Computed values

| Compound | Space group | System | Theory | Remark | Result | experimental value |
|---|---|---|---|---|---|---|
| VTaTi2C4 | C2/m, no. 12 | -4.5% biaxial strain in the (001) plane | PW91 | - | density of states within about 0.2 eV of the Fermi energy 0.352 states/eV per atom | - |
| rhombohedral BiFeO3 | R3c | +0.5% uniaxial strain along [11-20] | GGA-PBE | not the ground state | mean transverse normal strain -0.176 % | - |
| Ge2STe | P4/mmm, no. 123 | - | SevenNet-l3i5 (machine-learned potential) | - | atomic volume 24.0 Å3/atom | - |
| Ca2SnPBr3 | P4/mmm | - | MS2 | - | atomic volume 29.5 Å3/atom | - |
| γ-ZrH | P42/mmc | at 6 GPa | r²SCAN | - | atomic volume 12.5 Å3/atom | ZrH (P42/mmc) at ambient pressure: volume 13.01 Å³/atom (diffraction) |
| Al2CoIr | P21, no. 4 | - | GGA-PBE | - | atomic volume 13.3 Å3/atom | - |
| ZrHfC2 | R-3m, no. 166 | at 2.5 GPa | GGA-PBE | - | lattice parameter a 3.297 Å; c 16.15 Å; mass density 9.626 g/cc; avg. NN distance r_NN 2.326 Å; minimum distance from Zr to its nearest neighbors 2.342 Å; maximum first-shell bond length around zirconium 2.342 Å | - |
| Ta5NbC6 | Cmmm | - | WC | - | atomic volume 11.0 Å3/atom | - |
| NaN3 | C2/m | at 3 GPa | GGA-PBEsol | - | hole conductivity effective mass (directional harmonic mean) 2.281 mₑ | - |
| SnGeSiO6 | P2, no. 3 | - | rigid-ion Morse (force field) | - | atomic volume 18.0 Å3/atom | - |
| NiLiO2 | I41/amd, no. 141 | - | GGA-PBE | - | mass density 4.849 g/cc; avg. NN distance r_NN 1.922 Å; lattice parameter a 4.007 Å; c 8.328 Å; shortest distance between nickel and a neighbouring atom 1.892 Å | NiLiO2 (R-3m): density 4.8 g/cm³ |
| PdPt3GeSi3 | Pm, no. 6 | +3% biaxial strain in the (100) plane | r²SCAN | - | density of states within about 0.2 eV of the Fermi energy 0.280 states/eV per atom; ΔE vs. the undeformed cell 21.70 meV atom⁻¹; average in-plane stress (tensile positive) 7.410 GPa | - |
| BeLa2Sb2Se | P-6m2 | - | HSE | - | calculated smallest direct gap 1.316 eV | - |
| YSc2N3 | P-3m1 | - | revPBE | doubtful: so small a gap may close between the k-points | calculated band-gap energy 0.04 eV | - |
| Co3Ru4 | R3, no. 146 | at 10 GPa | GGA-PBE | - | atomic volume 12.0 Å3/atom | - |
| Al3AsSb2 | Imm2 | - | GGA-PBEsol | - | calculated band-gap energy 0.98 eV | - |
| Ti2Mo2C3Si | P63/mmc | -2.4% biaxial strain in the (0001) plane | SevenNet-0 (machine-learned potential) | - | ΔE vs. the undeformed cell 9.550 meV atom⁻¹; average in-plane stress (tensile positive) -5.376 GPa | - |
| TiZrPb2O6 | Pmm2, no. 25 | +2.4% biaxial strain in the (010) plane, other dimensions held | LDA | - | hole conductivity effective mass (directional harmonic mean) 0.513 mₑ; ΔE vs. the undeformed cell 12.27 meV atom⁻¹; average in-plane stress (tensile positive) 5.762 GPa | - |
| GeSi5N8 | R-3m | +0.8% biaxial strain in the (0001) plane | GFN1-xTB (tight binding) | - | ΔE vs. the undeformed cell 1.975 meV atom⁻¹; average in-plane stress (tensile positive) 4.208 GPa | - |
| Ti2PSn | P63/mmc, no. 194 | - | PET-OMat-S (machine-learned potential) | without LO-TO splitting | highest optical phonon frequency at Γ 418 cm⁻¹ | - |
| zircon VGdO4 | - | -2% biaxial strain in the (110) plane | GGA-PBE | - | electron effective mass 1.09 mₑ | - |
| WMoS2Se2 | Pm | -1.5% biaxial strain in the (001) plane | revPBE | doubtful | electron effective mass 0.52 mₑ | - |
| Nb2Ta2AsP3 | Pmm2, no. 25 | - | r²SCAN | - | lattice parameter a 3.350 Å; cell length b 3.367 Å; c 11.52 Å; mass density 9.146 g/cc; avg. NN distance r_NN 2.542 Å; minimum distance from Ta to its nearest neighbors 2.533 Å | - |
| Pd3Co5 | P-6m2, no. 187 | -0.5% uniaxial strain along [0001] | MACE-MPA-0 (machine-learned potential) | - | ΔE vs. the undeformed cell 0.259 meV atom⁻¹; axial stress under uniaxial loading (tensile positive) -1.296 GPa | - |